* orthorhombic Al2B3N5 (No. 44), +2% biaxial strain in the (001) plane: r2SCAN (remark: without LO-TO splitting) highest optical phonon frequency at Γ 1053 cm^-1
* rhombohedral ordered In0.5Ga0.5S0.75Se0.25 (No. 160), +2% biaxial strain in the (0001) plane: HSE06+D3(BJ) (remark: without LO-TO splitting) highest optical phonon frequency at Γ 323 cm^-1
* monoclinic LaAlSe2 (No. 11): PBEsol (remark: without LO-TO splitting) highest optical phonon frequency at Γ 335 cm^-1
* InGaTe2 (I4/mcm), -1% uniaxial strain along [100]: PBEsol (remark: without LO-TO splitting) highest optical phonon frequency at Γ 218 cm^-1
* SrBaTi2N4 (P4mm): PET-OMat-S (machine-learned potential) (remark: without LO-TO splitting) highest optical phonon frequency at Γ 784 cm^-1
* cubic MoSi (No. 221): LDA (remark: without LO-TO splitting) highest optical phonon frequency at Γ 290 cm^-1
* cubic Pt7Au (No. 225): PET-OMat-S (machine-learned potential) (remark: without LO-TO splitting) highest optical phonon frequency at Γ 187 cm^-1
* monoclinic silicon dioxide (No. 4), at 16 GPa: r2SCAN (remark: without LO-TO splitting) highest optical phonon frequency at Γ 1315 cm^-1 [observed: SiO2 (rutile (stishovite), P42/mnm) at ambient pressure: highest zone-centre phonon = 967 cm⁻¹ (Raman scattering)]
* trigonal TaMo4CN4 (No. 156): PBEsol (remark: without LO-TO splitting) highest optical phonon frequency at Γ 675 cm^-1
* trigonal Ge2Bi2S5 (No. 164): LDA (remark: without LO-TO splitting) highest optical phonon frequency at Γ 275 cm^-1
* rhombohedral Zr3TaC2N2 (No. 166), +1.5% biaxial strain in the (0001) plane: r2SCAN (remark: without LO-TO splitting) highest optical phonon frequency at Γ 639 cm^-1
* tetragonal Si2CGe (No. 115): PET-OMat-S (machine-learned potential) (remark: without LO-TO splitting) highest optical phonon frequency at Γ 631 cm^-1